First-principles data

BaMnP2O8 (No. 164)
functional: PBE+U
lattice constant a: 5.150 Å
lattice constant c: 7.435 Å

In4Ga2P3As3 (No. 8)
functional: LDA
lattice constant a: 17.88 Å
lattice constant b: 4.088 Å
lattice constant c: 8.181 Å
density: 5.227 g/cm³
mean distance to the nearest neighbour: 2.466 Å
β of the conventional cell: 103.2 °

GeSi2 (No. 12), -4.5% equibiaxial strain in (001)
functional: PBEsol
lattice constant a: 19.34 Å
lattice constant b: 3.724 Å
lattice constant c: 6.858 Å
density: 3.644 g/cm³
mean distance to the nearest neighbour: 2.311 Å
shortest distance from Ge to its first shell of neighbours: 2.336 Å

Zr2MoRu3Si3 (No. 38), +0.75% equibiaxial strain in (001)
functional: r²SCAN
lattice constant a: 3.749 Å
lattice constant b: 11.06 Å
lattice constant c: 6.654 Å
density: 8.014 g/cm³
mean distance to the nearest neighbour: 2.530 Å
shortest distance from Si to its first shell of neighbours: 2.405 Å

Ga2Al2P3As (No. 160)
functional: PBE
lattice constant a: 3.934 Å
lattice constant c: 38.55 Å
density: 3.483 g/cm³
mean distance to the nearest neighbour: 2.396 Å

SnGe (No. 12), +1.5% equibiaxial strain in (001)
functional: PBEsol
lattice constant a: 6.271 Å
lattice constant b: 5.627 Å
lattice constant c: 5.936 Å
density: 6.906 g/cm³
mean distance to the nearest neighbour: 2.758 Å
shortest distance from Sn to its first shell of neighbours: 2.879 Å

AgIn3 (No. 139)
functional: PBEsol
lattice constant a: 4.471 Å
lattice constant c: 8.938 Å
density: 8.406 g/cm³
mean distance to the nearest neighbour: 3.161 Å

GeSiN2O (No. 8), -0.5% equibiaxial strain in (001)
functional: PBEsol
lattice constant a: 5.609 Å
lattice constant b: 9.066 Å
lattice constant c: 5.001 Å
density: 3.781 g/cm³
mean distance to the nearest neighbour: 1.709 Å
shortest distance from Ge to its first shell of neighbours: 1.762 Å

ScInSi2O7 (C2), +2% biaxial strain in the (001) plane
functional: PBEsol
lattice constant a: 6.702 Å
lattice constant b: 8.754 Å
lattice constant c: 4.628 Å
density: 4.123 g/cm³
mean distance to the nearest neighbour: 1.727 Å
shortest distance from Sc to its first shell of neighbours: 2.099 Å

CaCl2-type CaBr2 (No. 58)
functional: PBEsol
lattice constant a: 6.505 Å
lattice constant b: 6.851 Å
lattice constant c: 4.301 Å
density: 3.463 g/cm³
mean distance to the nearest neighbour: 2.870 Å
shortest distance from Ca to its first shell of neighbours: 2.870 Å
measured: a = 6.584, b = 6.871, c = 4.342 Å (diffraction, on the paper's own axes), density = 3.4 g/cm³ (298 K)

GeSi3 (No. 160), +3% equibiaxial strain in (0001)
functional: PBE
lattice constant a: 4.037 Å
lattice constant c: 18.99 Å
density: 2.916 g/cm³
mean distance to the nearest neighbour: 2.404 Å
shortest distance from Ge to its first shell of neighbours: 2.438 Å
longest distance from Ge to its first shell of neighbours: 2.461 Å

W2MoSi6 (No. 21), +2.4% equibiaxial strain in (100)
functional: PBE
lattice constant a: 4.563 Å
lattice constant b: 8.197 Å
lattice constant c: 6.797 Å
density: 8.259 g/cm³
mean distance to the nearest neighbour: 2.618 Å
shortest distance from Mo to its first shell of neighbours: 2.625 Å

N-phase NaNbO3, ε_[0001] = +0.75%, uniaxial
functional: PBE
lattice constant a: 5.531 Å
lattice constant c: 14.00 Å
density: 4.402 g/cm³
mean distance to the nearest neighbour: 2.000 Å
shortest distance from O to its first shell of neighbours: 1.889 Å
longest distance from O to its first shell of neighbours: 1.889 Å
measured: unstrained NaNbO3 (R3c): a = 5.486, c = 13.73 Å (84 K, diffraction); unstrained NaNbO3 (lueshite, Pbcm): density = 4.44 g/cm³

TiSi2O6 (No. 21), -2.25% equibiaxial strain in (100)
functional: PBEsol
lattice constant a: 5.296 Å
lattice constant b: 9.243 Å
lattice constant c: 5.711 Å
density: 2.377 g/cm³
mean distance to the nearest neighbour: 1.644 Å
shortest distance from O to its first shell of neighbours: 1.625 Å

AuAg9In2 (No. 65), ε_[100] = +0.8%, uniaxial
functional: r²SCAN
lattice constant a: 5.875 Å
lattice constant b: 17.66 Å
lattice constant c: 4.186 Å
density: 10.68 g/cm³
mean distance to the nearest neighbour: 2.913 Å
shortest distance from In to its first shell of neighbours: 2.914 Å

CoNi3Ge2Si2 (No. 6)
functional: PBE
lattice constant a: 5.311 Å
lattice constant b: 3.315 Å
lattice constant c: 5.837 Å
density: 7.053 g/cm³
mean distance to the nearest neighbour: 2.313 Å
β of the conventional cell: 90.17 °